Simulation summary

ordered Zr0.5Ti0.5O2 (No. 119) | MACE-MPA-0 (machine-learned potential) | heat of formation: -3.33 eV atom⁻¹ [lab value: ZrTiO4 (orthorhombic alpha-PbO2 type, disordered, Pbcn): formation enthalpy -2015 kJ/mol (powder, 298 K, oxide-melt solution calorimetry with tabulated oxide enthalpies)]
ordered Ta0.5Nb0.5N (No. 36) | r2SCAN+SOC (remark: doubtful: it includes the strain energy of another functional's geometry) | heat of formation: -1.33 eV atom⁻¹
ordered Sc0.5In0.5N (No. 123) | SCAN (remark: doubtful: it includes the strain energy of another functional's geometry) | heat of formation: -1.01 eV atom⁻¹
Na2PtH4 (No. 139) | DFT (r2SCAN) | heat of formation: -0.45 eV atom⁻¹
TiPS3 (No. 148) | DFT (r2SCAN) (remark: doubtful: it includes the strain energy of another functional's geometry) | heat of formation: -0.83 eV atom⁻¹
BTaO4 (No. 141) | SCAN (remark: doubtful: it includes the strain energy of another functional's geometry) | heat of formation: -2.96 eV atom⁻¹
Ba5CaN2Sb2 (No. 139) | DFT-PBE | heat of formation: -0.84 eV atom⁻¹
ordered Pt2Ge0.25Si0.75 (No. 12) | DFT (r2SCAN) | heat of formation: -0.69 eV atom⁻¹
TaMoSe4 (Pmmn) | PBE+D3(BJ) | heat of formation: -0.73 eV atom⁻¹
NaLiCu2TiSe4 (P-42m) | DFT-PBEsol | heat of formation: -0.83 eV atom⁻¹
D024 TiPd3 | DFT-PBE | heat of formation: -0.64 eV atom⁻¹ [lab value: formation enthalpy -260 kJ/mol (powder, direct synthesis calorimetry)]
Ga4Al2P3N3 (C222) | DFT-PBEsol | heat of formation: -0.50 eV atom⁻¹
PdNiSi2 (No. 31) | DFT-PBE (remark: doubtful: it includes the strain energy of another functional's geometry) | heat of formation: -0.47 eV atom⁻¹
alpha-AuTi3 (Pm-3m) | PET-OMAD-S (machine-learned potential) | heat of formation: -0.28 eV atom⁻¹
ScAlInGaO6 (No. 146) | DFT-PBE | heat of formation: -2.42 eV atom⁻¹
Hf2O2STe (No. 4) | MACE-MPA-0 (machine-learned potential) | heat of formation: -2.31 eV atom⁻¹
ordered Si1.5Ge1.5N4 (No. 5) | SevenNet-0 (machine-learned potential) | heat of formation: -0.56 eV atom⁻¹
InGa2Al2As5 (No. 8) | SevenNet-l3i5 (machine-learned potential) | heat of formation: -0.38 eV atom⁻¹
As2S2Se (No. 109) | PBEsol+D3 (remark: doubtful: it relaxed to a cell whose proportions differ from the given one's by over 8%) | heat of formation: -0.01 eV atom⁻¹
MgCdZn4O6 (No. 156) | DFT (r2SCAN) | heat of formation: -1.77 eV atom⁻¹
Lu2SO2 (Ima2) | PBEsol+D3 | heat of formation: -3.17 eV atom⁻¹
arsenic(III) selenide (No. 12) | PBE+rVV10L (remark: doubtful: it includes the strain energy of another functional's geometry) | heat of formation: -0.12 eV atom⁻¹ [lab value: As2Se3 (P21/c): formation enthalpy -86.11 kJ/mol (powder, 298.15 K, fluorine combustion calorimetry)]
ScIn3O6 (No. 146) | DFT (LDA) (remark: doubtful: it includes the strain energy of another functional's geometry) | heat of formation: -2.37 eV atom⁻¹
TiV2WO10 (Pmn21) | r2SCAN+rVV10 | heat of formation: -2.50 eV atom⁻¹